At the r²SCAN+rVV10 level, Pb7Sn8NbTe16 (#8) shows a formation energy per atom of -0.34 eV per atom.

At the r²SCAN+rVV10 level, InGeTe3 (#162) shows a calculated density of 5.90 g/cm^3, an energy relative to competing phases of -24 meV atom⁻¹ and a cohesive energy of 3.09 eV per atom.

According to r²SCAN, NdMgCu4 (#216) has an average volume per atom of 16.0 A^3/atom.

According to HSE, CsAgCO3 (#73) has a calculated electronic band gap of 3.98 eV.

According to r²SCAN+rVV10, Rb10O3Br4 (#139) has a B_0 of 19 GPa.

At the r²SCAN level, the (0001) face of Hf5Tl2C3 (#166) shows a surface energy γ of 1.78 J/m².

According to r²SCAN, CeAgSn (#186) has a calculated density of 7.84 g/cm^3, an energy relative to competing phases of -76 meV atom⁻¹, a cohesive energy of 4.02 eV per atom and a density of states at the Fermi energy of 0.04 per eV per atom.

According to r²SCAN, Sc7W12MoO48 (#1) has a calculated density of 4.51 g/cm^3, an energy relative to competing phases of 11 meV atom⁻¹ and a cohesive energy of 6.62 eV per atom.

At the the study of adsorption in HSE06 (starting from r²SCAN's structures) level, the (110) face of wurtz-stannite AgCd2GaS4 shows an adsorption energy E_ads of CO calculated with the HSE06 hybrid functional of -0.24 eV.

According to r²SCAN, spinel CdAl2S4 has a lowest formation energy of an A_B + B_A antisite defect pair of 0.55 eV.

At the r²SCAN level, LiSc2Rh3 (P4/mmm) shows a calculated density of 7.41 g/cm^3, an energy relative to competing phases of 29 meV atom⁻¹, a cohesive energy of 5.09 eV per atom and a density of states at the Fermi energy of 0.45 per eV per atom.

At the r²SCAN level, Ta4AlC3 (P63/mmc) shows a B_0 of 249 GPa. In experiments on Ta4AlC3 (P63/mmc), the bulk modulus is 261 GPa (powder, anvil cell compression).

According to r²SCAN+D4, HgAs2 (#12) has a calculated band gap of the free-standing monolayer of 0.85 eV.

At the r²SCAN+rVV10 level, LaTiBi3 (Pbcm) shows a formation energy per atom of -0.66 eV per atom.

At the r²SCAN+rVV10 level, the (150) face of AgZnInTe3 (#20) shows a surface energy γ of 0.47 J/m².

According to r²SCAN+rVV10, ordered ZnTe0.2Se0.8 (#119) has an average volume per atom of 23.6 A^3/atom.

At the r²SCAN level, ScZr2Ni (Cmcm) shows a B_0 of 89 GPa.

At the r²SCAN+rVV10 level, chalcopyrite MgSiAs2 (#122) shows an average volume per atom of 23.2 A^3/atom.

According to r²SCAN, the (110) face of wurtzite-stannite Cu2CdGeS4 (#31) has a surface energy γ of 0.33 J/m².

At the r²SCAN+rVV10 level, BaP2 (P21/c) shows a magnetic moment per atom of 0.00 μB per atom.

At the r²SCAN+rVV10 level, SrAl4O7 (#15) shows an energy separation to the next conduction band at the CBM of 2.71 eV, a minimum splitting between the top two valence bands near the VBM of 0.68 eV, an effective hole mass m_h* along the direction of smallest mass of 0.69 mₑ, a depth of the highest opposite-spin valence state below the valence band maximum of 0.00 eV and an energy separation between the highest and second-highest valence bands at the VBM k-point of 0.76 eV.

At the r²SCAN level, a neutral O vacancy in cubic SrSnO3 (Pm-3m) (O-rich) shows a formation energy E_f of 4.33 eV.

At the r²SCAN+U level, MnAlF5 (#63) shows a calculated density of 3.47 g/cm^3 and an energy relative to competing phases of 12 meV atom⁻¹. In the lab, MnAlF5 (Ama2) shows a density of 3.52 g/cm³ (pycnometry).

At the r²SCAN level, MgNiO2 (#123) shows a largest atomic magnetic moment of 1.56 μ_B, a spontaneous magnetization of 0.00 T and an energy of the lowest non-ferromagnetic order relative to the ferromagnetic state of -197 meV per magnetic atom.

According to RPBE, the (100) face of Ag2FeSnSe4 (#82) (slab: large) has an adsorption energy of atomic hydrogen at the GGA-RPBE level of -0.345 eV, an adsorption energy of CO calculated with the RPBE functional of -0.49 eV and a RPBE-calculated ΔE_ads(H) − ΔE_ads(CO) of 0.14 eV.

According to HSE06+D3, P2Te3 (R-3m) has a calculated electronic band gap of 0.00 eV.

At the r²SCAN level, La2SiO4Se (Pbcm) shows a STH level depth of 1.40 eV and an E_ST(h⁺) of 0.402 eV.

According to r²SCAN, the (11-23) face of CaSmGa (#194) has a work function Φ of 2.87 eV.

At the r²SCAN level, the (112) surface of BaAg4 (C2/m) shows a work function Φ of 3.28 eV.

According to HSE, LiLaSe2 (#166) has a calculated smallest valence-to-conduction band separation at the same k-point of 3.26 eV and a calculated energy gap including spin-orbit interaction of 2.40 eV.

At the r²SCAN level, ilmenite MgSnO3 shows a fixed-lattice temperature coefficient of the bandgap dE_g/dT around 300 K using r2SCAN phonons of -0.677 meV/K.

At the r²SCAN level, HfTiAl (#194) shows a calculated density of 7.66 g/cm^3, an energy relative to competing phases of 75 meV atom⁻¹, a cohesive energy of 5.19 eV per atom and a density of states at the Fermi energy of 1.03 per eV per atom.